Computed values

Compound	Space group	Case	lab value	Method	Remark	Average volume per atom [Å³/atom]
kesterite Cu<sub>2</sub>S<sub>4</sub>SnZn	-	ε<sub>biax</sub> = +0.8% in the (001) plane	unstrained Cu2S4SnZn (I-4): volume = 20.02 Å³/atom (293 K, diffraction)	MACE-MPA-0 (machine-learned potential)	-	20.5
Mo4S3Se5	P3m1	-	-	GFN1-xTB (tight binding)	doubtful: it relaxed to a cell whose proportions differ from the given one's by over 8%	19.4
CoLi<sub>2</sub>O<sub>4</sub>Ti	#12	-	-	rigid-ion Morse (force field)	-	9.3
Ga<sub>3</sub>InSSe<sub>3</sub>	#156	uniaxial strain ε = +1.5% along [1-100]	-	r²SCAN+rVV10	-	25.1